Simulation summary

When RhBO3 (space group R-3c) is calculated with PET-OMat-S (machine-learned potential) (remark: without LO-TO splitting), the maximum zone-center phonon frequency (no LO-TO splitting) is 1255 1/cm.
We ran PET-OMat-S (machine-learned potential) on VAu (space group P4/mmm) (remark: without LO-TO splitting) and found that its maximum zone-center phonon frequency (no LO-TO splitting) is 197 1/cm.
When Zr3TaAl2C2 (space group P-3m1) is calculated with SevenNet-l3i5 (machine-learned potential) (remark: without LO-TO splitting), the maximum zone-center phonon frequency (no LO-TO splitting) is 553 1/cm.
When BaMg2Hg3O6 (space group C2/m) is calculated with MACE-MPA-0 (machine-learned potential) (remark: without LO-TO splitting), the maximum zone-center phonon frequency (no LO-TO splitting) is 653 1/cm.
We ran HSE06+D3 on CO2 (space group P4_2/mnm) (at 1 gigapascals) (remark: without LO-TO splitting) and found that its maximum zone-center phonon frequency (no LO-TO splitting) is 2434 1/cm. When CO2 (alpha-CO2 (cubic), Pa-3) is measured, the highest zone-centre phonon is 2344 cm⁻¹ (film, 65 K, infrared transmission spectroscopy).
When Pd3InSn2 (space group P6/mmm) is calculated with DFT (PBEsol) (remark: without LO-TO splitting), the maximum zone-center phonon frequency (no LO-TO splitting) is 236 1/cm.
When Rb2PbF2I4 (space group I4/mmm) is calculated with SevenNet-l3i5 (machine-learned potential) (remark: without LO-TO splitting), the maximum zone-center phonon frequency (no LO-TO splitting) is 379 1/cm.
When Ba3Ga2Ge2 (space group Immm) is calculated with PET-MAD-S 1.6 (machine-learned potential) (remark: without LO-TO splitting), the maximum zone-center phonon frequency (no LO-TO splitting) is 219 1/cm.
When In4Ga3P5Bi2 (space group R3m) is calculated with PET-OMat-S (machine-learned potential) (remark: without LO-TO splitting), the maximum zone-center phonon frequency (no LO-TO splitting) is 218 1/cm.
When RhCo3Al4 (space group P4/mmm) is calculated with MACE-MPA-0 (machine-learned potential) (remark: without LO-TO splitting), the maximum zone-center phonon frequency (no LO-TO splitting) is 373 1/cm.
We ran EAM (force field) on W2Cu5Pt7Pd2 (space group I-42m) (remark: without LO-TO splitting) and found that its maximum zone-center phonon frequency (no LO-TO splitting) is 216 1/cm.
When CaFeCoSiGe (space group P4mm) is calculated with MACE-MPA-0 (machine-learned potential) (remark: without LO-TO splitting), the maximum zone-center phonon frequency (no LO-TO splitting) is 335 1/cm.
We ran rVV10 on CH3N3O2S (space group P-1) (remark: without LO-TO splitting) and found that its maximum zone-center phonon frequency (no LO-TO splitting) is 3090 1/cm.
We ran r2SCAN meta-GGA on ordered CdSe0.5Te0.5 (space group P-4m2) (uniaxially strained by +3% along [100]) (remark: without LO-TO splitting) and found that its maximum zone-center phonon frequency (no LO-TO splitting) is 165 1/cm.
When Ta3PdIr2 (space group P4/mmm) is calculated with MACE-MPA-0 (machine-learned potential) (remark: without LO-TO splitting), the maximum zone-center phonon frequency (no LO-TO splitting) is 181 1/cm.
When ordered ZrW0.5Mo0.5 (space group P4mm) is calculated with MACE-MPA-0 (machine-learned potential) (remark: without LO-TO splitting), the maximum zone-center phonon frequency (no LO-TO splitting) is 199 1/cm.
We ran DFT (PBEsol) on ZrPo (space group P6_3/mmc) (uniaxially strained by +1% along [1-100]) (remark: without LO-TO splitting) and found that its maximum zone-center phonon frequency (no LO-TO splitting) is 175 1/cm.
When C24H12Cl4N4O2S8 (space group P-1) (at 2 gigapascals) is calculated with r2SCAN+D3(BJ) (remark: without LO-TO splitting), the maximum zone-center phonon frequency (no LO-TO splitting) is 3296 1/cm.
We ran PET-OMat-S (machine-learned potential) on SrPdS2O (space group Cmcm) (remark: without LO-TO splitting) and found that its maximum zone-center phonon frequency (no LO-TO splitting) is 489 1/cm.
We ran DFT (PBEsol) on ordered Cs1.5Li0.5PdH2 (space group Amm2) (remark: without LO-TO splitting) and found that its maximum zone-center phonon frequency (no LO-TO splitting) is 1772 1/cm.
When Ni3B2 (space group Imma) is calculated with PET-OMat-S (machine-learned potential) (remark: without LO-TO splitting), the maximum zone-center phonon frequency (no LO-TO splitting) is 721 1/cm.
We ran DFT (PBEsol) on Ga3TiSn2N2 (space group P3m1) (remark: without LO-TO splitting) and found that its maximum zone-center phonon frequency (no LO-TO splitting) is 749 1/cm.
When C10H24Cu2N4O8 (space group P-1) is calculated with PET-OMat-S+D3(BJ) (machine-learned potential) (remark: not the ground state; without LO-TO splitting), the maximum zone-center phonon frequency (no LO-TO splitting) is 3104 1/cm.
We ran MACE-MPA-0 (machine-learned potential) on GaFeTa2O8 (space group Cm) (remark: without LO-TO splitting) and found that its maximum zone-center phonon frequency (no LO-TO splitting) is 857 1/cm.